compound & symmetry & method & average volume per atom [Å3/atom] & lab value \\
\hline
C18H12N2S2 & C2 & MACE-MPA-0+D3(BJ) (machine-learned potential) & 10.8 & volume = 11.02 Å³/atom (100 K, diffraction) \\
C7H3ClN2O2 & P-1 & r2SCAN+D3(BJ)-ATM & 12.3 & volume = 12.91 Å³/atom (294 K, diffraction) \\